{"compound": "cubic Bi₂O₃", "space_group": "#199", "experimental value": "Bi2O3 (P-421c): volume = 16.88 Å³/atom (diffraction)", "method": "DFT-HSE06", "mean atomic volume [Å³ per atom]": 18.3}